We ran PBE+U on Mn2S3O8 (C2/c) and found that its magnetic moment is 0.00 μ_B/atom.
When TaVO5 (P21/m) (+3% biaxial strain in the (010) plane) is calculated with DFT (PBEsol) (remark: doubtful), the m_e* is 3.41 m_e.
We ran DFT-LDA on SnPbGeSiO8 (P2) and found that its calculated minimum direct band gap is 0.930 eV.
When orthorhombic Ti2N2O (Cmc2_1) (+1% uniaxial strain along [100]) is calculated with DFT (PBE) (remark: doubtful: the k-points may have missed a band edge, or a crossing of bands), the m_e* is 0.98 m_e.
We ran PET-OMat-S (machine-learned potential) on B2 RuTi (Pm-3m) (remark: without LO-TO splitting) and found that its highest Γ-point phonon frequency is 214 cm^-1.
We ran PBE+D3(BJ) on P (Cmce) (at 0.5 GPa) (remark: without LO-TO splitting) and found that its highest Γ-point phonon frequency is 461 cm^-1. Experiment gives P (orthorhombic A17 black phosphorus, Cmce) at ambient pressure a highest zone-centre phonon of 467 cm⁻¹ (Raman).
When trigonal Zr3Se4Te2 (P-3m1) is calculated with rev-vdW-DF2, the V/N is 26.7 Å³/atom.
We ran DFT (r2SCAN) on tetragonal Ca3Ba2As2O2 (I4/mmm) and found that its m_e* is 0.57 m_e.
When orthorhombic ordered W0.5Mo0.5N (Pmm2) (+2% biaxial strain in the (010) plane, other dimensions held) is calculated with DFT (PBE), the mean nearest-neighbour (NN) spacing is 2.200 Å, the minimum first-shell distance around Mo is 2.217 Å and the longest center-to-vertex distance in the Mo coordination polyhedron is 2.274 Å.
We ran DFT-LDA on ScAlN2 (C2/m) (+3% biaxial strain in the (001) plane) and found that its V/N is 10.0 Å³/atom.
We ran MACE-MPA-0 (machine-learned potential) on EuPdRuAs2 (P4/nmm) and found that its softest optical mode frequency at q = 0 (negative if unstable) is 55.35 cm^-1.
We ran DFT-LDA on rhombohedral GaScSe2Te (R3m) (remark: doubtful: the gap is so narrow that the bands may be crossed or inverted) and found that its calculated bandgap energy is 0.06 eV.
When monoclinic CuLiAg2Lu4S8 (Cm) (-1.5% biaxial strain in the (001) plane) is calculated with PET-MAD-S 1.6 (machine-learned potential), the V/N is 20.8 Å³/atom.
When monoclinic NiFe2P2O8 (P2_1/c) is calculated with PBE+U, the highest spin magnetic moment among all atomic sites is 3.760 μ_B.
We ran PBEsol+D3 on monoclinic ordered AlSe0.75S0.25 (Cm) (remark: doubtful: it includes the strain energy of another functional's geometry) and found that its formation energy is -0.72 eV per atom.
When CoPdSi2 (P21) is calculated with DFT (PBEsol), the minimum first-shell distance around Co is 2.351 Å and the longest center-to-vertex distance in the Co coordination polyhedron is 2.879 Å.
When BaSrCuO3 (Imm2) (+2% biaxial strain in the (001) plane) is calculated with DFT (PBE), the E_strain is 5.302 meV/atom and the ⟨σ_∥⟩ (tension positive) is 2.613 GPa.
We ran DFT (PBEsol) on tetragonal AlTiBi2O6 (P4/mmm) and found that its DOS within ~0.2 eV of E_F is 0.280 states/eV per atom.
When MnCo6Ni5 (P3m1) is calculated with DFT (PBE), the crystallographic density D_x is 8.935 g cm⁻³, the mean nearest-neighbour (NN) spacing is 2.460 Å, the lattice parameter a is 2.491 Å, the c-axis length is 24.28 Å and the ⟨d⟩ from the Mn site to its 12 NNs is 2.477 Å.
We ran DFT-LDA on WMoC (P3m1) and found that its DOS within ~0.2 eV of E_F is 0.464 states/eV per atom and its avg. Fermi velocity v_F is 6.583 10⁵ m/s.
We ran Vashishta (force field) on orthorhombic silica (Pna2_1) (+3% biaxial strain in the (001) plane) and found that its V/N is 14.8 Å³/atom. Experimentally, unstrained SiO2 (P3121) has a volume of 12.58 Å³/atom (diffraction).
We ran DFT (PBEsol) on GaAlPSb (R3m) and found that its formation energy is -0.25 eV per atom.
When rhombohedral Hf2CN (R-3m) is calculated with DFT (PBE), the DOS within ~0.2 eV of E_F is 0.226 states/eV per atom and the avg. Fermi velocity v_F is 8.952 10⁵ m/s.
When MoIrSiGe (Pmm2) (at 6 GPa) is calculated with LAK, the DOS within ~0.4 eV of E_F is 0.475 states/eV per atom.